{"formula": "cubic cesium zirconium iodide", "case": "(001) biaxial strain, ε = +1.6%", "xc": "PBEsol", "remark": "without LO-TO splitting", "top optical phonon [cm-1]": 184}
{"formula": "SbScSeTe₂", "sg": "#160", "case": "same cell size and shape as SbGaSeTe₂", "xc": "PBE+D3(BJ)", "mean distance to the nearest neighbour [Å]": 2.845, "mean distance from the Sc site to its 6 nearest neighbours [Å]": 2.813}
{"formula": "tetragonal BaTiO3", "sg": "P4mm", "case": "+1% uniaxial strain along [001]", "xc": "HSE06", "computed band gap [eV]": 3.27, "measured": "BaTiO3 (P4mm): band gap 3.3 eV (n-type)"}
{"formula": "CdGeSi₂O₇", "sg": "#5", "xc": "r2SCAN", "mean electron mass [m_e]": 0.37}
{"formula": "InGe2N", "sg": "P63/mmc", "xc": "MACE-MPA-0 (machine-learned potential)", "lowest optical phonon at the zone centre (negative if imaginary) [cm⁻¹]": -228.5}
{"formula": "B35 iron germanide", "case": "shear strain of +3.6% between the [0001] and [11̄00] directions", "xc": "CHGNet 0.3.0 (machine-learned potential)", "energy relative to the unstrained cell [meV/atom]": 0.136, "shear stress [GPa]": 0.125}
{"formula": "cubic zinc sulphide", "xc": "PBE", "computed band gap [eV]": 2.01, "measured": "band gap 3.6 eV (sphalerite)"}
{"formula": "CaCo₃Ti₄O₁₂", "sg": "#204", "xc": "PBE+U", "lattice constant a [Å]": 7.498, "measured": "a = 7.44 Å (synchrotron X-ray powder diffraction)"}
{"formula": "PbSn₃O₄", "sg": "#8", "case": "under an applied pressure of 2 GPa", "xc": "GLLB-SC", "mean electron mass [m_e]": 0.30}
{"formula": "BaAl₂HfO₆", "sg": "#155", "xc": "AM05", "computed band gap [eV]": 3.22}
{"formula": "Pt₃NiAl₄", "sg": "#146", "case": "(0001) biaxial strain, ε = -2.4%", "xc": "PBEsol", "energy relative to the unstrained cell [meV/atom]": 16.84, "mean in-plane stress, positive in tension [GPa]": -8.293}
{"formula": "Pd₄Co₂Si₃", "sg": "#38", "case": "ferromagnetic", "xc": "PW91", "remark": "doubtful: it includes the strain energy of another functional's geometry", "energy of formation [eV/atom]": -0.49}